DFT results

Al₆PAs₃Sb₂ in P3m1, neutral Al monovacancy (site 6 of 6), 48-atom supercell, referenced to the pure elements; r²SCAN (remark: doubtful); defect formation energy: 2.44 eV
RbAgC₂ in P4/mmm, (110) facet, film thickness 12.6 Å; HISS (remark: doubtful: it includes the strain energy of another functional's geometry); surface energy: 0.14 J/m²
TaWSi₂C₄ in Cm; r²SCAN; density of states within about 0.4 eV of the Fermi level: 0.278 states/eV per atom
Sc₂HfCu in P4/mmm; r²SCAN; energy of formation: -0.10 eV per atom
Nb2CSe2 in C2/m; r2SCAN+D3(BJ); density of states within about 0.4 eV of the Fermi level: 0.242 states/eV per atom
La₂Ni₂GeSi in P6̄m2, (112̄0) facet, film thickness 8.1 Å; BEEF-vdW (remark: doubtful: it includes the strain energy of another functional's geometry); surface energy: 1.31 J/m²
V₂Sn₂S₅Se₃ in Pm, Ga atom occupying a Sn lattice site (next to 3 S and 3 Se), 1 out of 4; PBEsol+DMFT (remark: doubtful: the cells may differ in a second way, such as a distortion that only some of them made, so their differences needn't come from the stated change); largest lasting moment of a d shell in the paramagnet: 0.921 μB; largest instantaneous moment of a d shell: 1.946 μB
ZrSnS₂Te₂ in Pm, isolated sheet, 5 layers thick; HSE06+D3(BJ) (remark: doubtful); work function: 5.64 eV
Ag₅F₆ in C2/m, neutral Ag monovacancy (site 2 of 3), 33-atom cell, Ag-rich growth conditions; HSE (remark: doubtful: it includes the strain energy of another functional's geometry); defect formation energy: 0.79 eV
CaCuW₂O₈ in P1̄, neutral O monovacancy (site 3 of 4), 36-atom supercell; GGA-PBEsol; net spin moment of the cell: 1 μB; largest spin moment on one atom: 0.444 μB
NbCoSi in P4/nmm, (001) facet, film thickness 18.5 Å; GGA-PBEsol; surface energy: 2.61 J/m²
LiUN2 in I41/amd; r²SCAN; largest spin moment on one atom: 1.090 μB
Sc₂ZrNiAu₂Al₃, thin (010)-oriented layer, ~12 Å thick ({10-10} of the parent hexagonal lattice), outermost Au replaced by Cu; LDA; work function: 3.22 eV
InAlS₂ in Ima2, (010) facet, film thickness 13.5 Å; mBEEF; electron affinity: 3.78 eV
Ga₂AlN₂P in Imm2, (100) facet, film thickness 8.5 Å; PBEsol+D3(BJ) (remark: doubtful: it includes the strain energy of another functional's geometry); surface energy: 1.62 J/m²
Rb₂CdSnCl₆ in R3̄; SevenNet-l3i5 (machine-learned potential) (remark: without LO-TO splitting); top optical phonon: 252 cm⁻¹
ErCo₂Ge₂ in I4/mmm; GGA-PBEsol; energy of formation: -0.65 eV per atom
IrSnSe₄ in C2/m; r2SCAN+D3(BJ); mean spacing of the layers: 5.622 Å
CoPd₃Se₆ in R3̄; HSE; energy of formation: -0.32 eV per atom
Zn₄Al in R3̄m, (0001) facet, film thickness 10.9 Å; HSEsol (remark: doubtful: it includes the strain energy of another functional's geometry); surface energy: 0.70 J/m²
Si8CGe7 in Pm, Ga substituting for Si (site 4 of 8), 12.5% Ga; TM; density of states within about 0.4 eV of the Fermi level: 0.156 states/eV per atom
GeSi₁₃C₂ in Cm, neutral Si monovacancy (site 8 of 10), 32-atom supercell; vdW-DF-C09; density of states within about 0.4 eV of the Fermi level: 0.169 states/eV per atom
GaAlAs₂ in Pm, neutral As interstitial, 48-atom supercell, referenced to the pure elements; HSE (remark: doubtful: it includes the strain energy of another functional's geometry); defect formation energy: 3.65 eV
Ga₂SeTe₂ in Cc; GGA-PBEsol; theoretical widest gap near the Fermi level: 0.974 eV; theoretical gap between filled and empty levels: 0.974 eV [measured: Ga2SeTe2 (defect zincblende, vacancies without long-range order, F-43m): band gap 1.27 eV (optical transmission and reflectance)]